DFT results

We ran GLLB-SC on Si3Ge2Sn [P3m1] (+1% biaxial strain in the (0001) plane) and found that its calculated Eg (direct) is 0.454 eV.
We ran DFT-LDA on GaInSe2 [I222] ((001)-plane biaxial strain: +2%) (remark: doubtful: the gap is so narrow that the bands may be crossed or inverted) and found that its calculated Eg (direct) is 0.133 eV.
When Ba2F2ClI [P4mm] (+0.5% uniaxial deformation along [110]) is calculated with GGA-PBE, the calculated Eg (direct) is 4.498 eV.
When Cd2BaP2 [P-3m1] ((11-20)-plane biaxial strain: +1%) is calculated with PW91, the calculated Eg (direct) is 0.630 eV. Experiment gives unstrained Cd2BaP2 (P-3m1) a band gap of 1.46 eV (powder, photoluminescence).
We ran HSE on GaScN2 [P3m1] (same cell size and shape as ScInN2) and found that its calculated Eg (direct) is 2.468 eV.
When CdIn2Se4 [Aem2] (on the lattice of ZnIn2Se4) is calculated with HSE06@PBE, the calculated Eg (direct) is 1.435 eV. Experimentally, unstrained CdIn2Se4 (P-42m) has a smallest direct gap of 1.72 eV (photocurrent spectral response in a photoelectrochemical cell).
We ran HSE06+D4 on Mg6ZnO7 [R-3m] (+2% uniaxial strain along [11-20], other dimensions held) and found that its calculated Eg (direct) is 5.228 eV.
We ran HSE on Mg2Zn2Si4P3N5 [P1] (+2% uniaxial strain along [100], other dimensions held) and found that its calculated Eg (direct) is 2.868 eV.
When RbInS2 [I-42d] is calculated with HSE06@PBE, the calculated Eg (direct) is 2.847 eV.
When layered NbLiO2 is calculated with GW (G₀W₀@PBE), the calculated Eg (direct) is 2.380 eV.
We ran HSE on SnSi7 [Pmm2] (under 2 GPa) (remark: doubtful: the step to a band edge, which was taken from another method's bands, may not hold here) and found that its calculated Eg (direct) is 0.878 eV.
When SnHfSe4 [P-3m1] ((0001)-plane biaxial strain: +1.6%) is calculated with HSE06@PBE, the calculated Eg (direct) is 1.751 eV.
When LaBrCl2 [Pm] (+3% uniaxial deformation along [100]) is calculated with r²SCAN, the calculated Eg (direct) is 4.131 eV.
We ran PBE0 on MoSSe [P-3m1] (+1.5% uniaxial deformation along [0001]) and found that its calculated Eg (direct) is 2.915 eV.
When RuMoSr2Ba2O8 [Amm2] ((001) in-plane biaxial strain of +2%, no out-of-plane cell relaxation) is calculated with r²SCAN, the calculated Eg (direct) is 0.574 eV.
We ran HSEsol on wurtzite GaN [P63mc] and found that its calculated Eg (direct) is 3.183 eV. Measurements on it find a band gap of 3.4 eV (bulk).